Calculated properties

| Crystal | Space group | System | Functional | Remark | Result | measured |
|---|---|---|---|---|---|---|
| orthorhombic LaRhSe3 | Pnma, no. 62 | - | r2SCAN | - | computed least direct gap 0.49 eV | - |
| orthorhombic MoAlGe(0 1 1) surface | F222, no. 22 | - | r2SCAN | - | surface energy 1.94 J/m2 | - |
| monoclinic Li2V4O11 | C2/m, no. 12 | - | r2SCAN+U+rVV10 | - | net magnetic moment 0.00 μB/atom | - |
| TlSbSi2S6 | C2/c | - | r2SCAN+rVV10 | - | density 3.45 g/cm³; energy above competing phases 58 meV/atom; cohesive energy 3.89 eV/atom | - |
| tetragonal Ca24PdSn3O30(O2) | P4mm, no. 99 | (1 0 2) surface | r2SCAN | perhaps lowered by a distortion | surface energy 1.18 J/m2 | - |
| tetragonal ThMgAu2Al | P4/nmm, no. 129 | - | r2SCAN | - | net magnetic moment 0.00 μB/atom | - |
| monoclinic Ca3(PO4)2 | P2_1/c, no. 14 | - | r2SCAN | - | volume 13.0 Å³/atom | Ca3(PO4)2 (R-3m): volume 11.42 Å³/atom (diffraction) |
| tetragonal TiFeCo2 | P4/mmm, no. 123 | - | r2SCAN | - | volume 12.4 Å³/atom | - |